With r²SCAN, we obtain for AlB2-type NbB2 [P6/mmm, no. 191] a N(E) within ~0.2 eV of EF of 0.331 states/eV per atom and an average band velocity magnitude at EF of 8.520 10⁵ m/s.
With GGA-PBEsol, we obtain for trigonal ScCu2InO4 [P312, no. 149] a mh* (harmonic average over directions) of 2.610 m₀.
With rigid-ion Morse (force field), we obtain for monoclinic Al2SiO5 [C2/c, no. 15] a V/N of 8.5 Å^3/atom. Measurements on Al2SiO5 (P-1) find a volume of 9.14 Å³/atom (diffraction).
With GGA-PBE, we obtain for cubic Pb2HfSnO6 [Fm-3m, no. 225] a ρ_calc of 9.439 g cm⁻³, a nearest-neighbor distance averaged over all atoms of 2.240 Å, a lattice parameter along the a axis of 8.283 Å and a ⟨dNN⟩ (Pb site, 12-fold coordination) of 2.929 Å.
Calculations on rhombohedral Si2CGe [R3m, no. 160] (uniaxially strained by +1.5% along [11-20]) with GGA-PBE yield a N(E) within ~0.2 eV of EF of 0.206 states/eV per atom, an E_strain of 0.653 meV atom⁻¹ and a uniaxial normal stress (compression negative) of 1.357 GPa.
With GGA-PBEsol, we obtain for monoclinic ordered SrGa1.5Al2.5 [P2, no. 3] (under 2 GPa) a V/N of 20.7 Å^3/atom.
With GGA-PBEsol, we obtain for a sheet of KBr (remark: without LO-TO splitting) a highest phonon wavenumber at q = 0 (without LO–TO splitting) of 129 cm-1.
Calculations on orthorhombic RbFeTiO4 [Imm2, no. 44] with PBE+U yield a net magnetic moment μ of 0.00 μ_B/atom.
Calculations on HfSnCl8 [P2] (-4.5% uniaxial strain along [100], other dimensions held) with GGA-PBE yield a me* of 2.43 m₀.
With PET-OMat-S (machine-learned potential), we obtain for Pb4SSe3 [P4/mmm] (-4.5% uniaxial strain along [001]) a lowest zone-center optical phonon frequency (negative if imaginary) of -41.02 cm-1.
With GGA-PBEsol, we obtain for tetragonal ordered Hf0.25Zr0.25Ti0.5O2 [P-4m2, no. 115] (-2.4% isotropic strain within the (110) plane) a lattice parameter along the a axis of 3.892 Å, a lattice constant c of 9.845 Å, a ρ_calc of 5.501 g cm⁻³, a nearest-neighbor distance averaged over all atoms of 1.967 Å, a minimum first-shell coordination distance d_min of Ti of 1.946 Å and a d_max from Ti to its first coordination shell of 1.974 Å.
With PBE+U, we obtain for rhombohedral Fe3TeO6 [R3, no. 146] a net magnetic moment μ of 0.40 μ_B/atom.
Calculations on tetragonal Ba4PbSn5O15 [P4/mmm, no. 123] with r²SCAN yield a formation energy per atom of -2.32 eV/atom.
With MS2, we obtain for monoclinic W2Mo5CrN8 [Pm, no. 6] a N(E) within ~0.4 eV of EF of 0.388 states/eV per atom.
With HSE06@PBE, we obtain for hexagonal YAlO3 (uniaxially strained by -2.4% along [1-100]) a calculated lowest direct bandgap of 5.813 eV.
Calculations on monoclinic ZrTa3Si4 [Pm, no. 6] with GGA-PBE yield a N(E) within ~0.2 eV of EF of 0.483 states/eV per atom.
Calculations on Zr2InC MAX phase [P6_3/mmc, no. 194] (-3% axial strain along [0001] at fixed cross-section) with r²SCAN yield a N(E) within ~0.2 eV of EF of 0.277 states/eV per atom.
With LDA, we obtain for an atomically thin sheet of YVS6 (biaxial in-plane strain ε = +1.2%) (remark: doubtful) a workfunction of 6.04 eV.
Calculations on SnO2 [P42/nmc] with GGA-PBE (remark: doubtful) yield a mh* (harmonic average over directions) of 1.087 m₀.
With GGA-PBE, we obtain for rhombohedral MgPb [R-3m, no. 166] (using the InPb cell parameters) a bulk modulus B of 23 GPa.
Calculations on orthorhombic ScInGaN3 [Imm2, no. 44] with GW (G₀W₀@PBE) yield a calculated band-gap energy of 1.88 eV.
With MACE-MPA-0 (machine-learned potential), we obtain for MgZnIn4O8 [F-43m] (remark: without LO-TO splitting) a highest phonon wavenumber at q = 0 (without LO–TO splitting) of 562 cm-1.
Calculations on trigonal ordered TiSe0.5Te1.5 [P3m1, no. 156] with PBE+D3(BJ) yield a V/N of 24.9 Å^3/atom.
With LDA, we obtain for rhombohedral ordered SnS0.5Se0.5 [R-3m, no. 166] (using the Pb2SSe cell parameters) an elastic tensor component C44 of 45.35 GPa, an isotropic Poisson ratio (VRH) of 0.227, an isotropic aggregate VP of 4.049 km s⁻¹, an isotropic aggregate VS of 2.405 km s⁻¹ and an elastic Debye temperature θD of 268.5 K.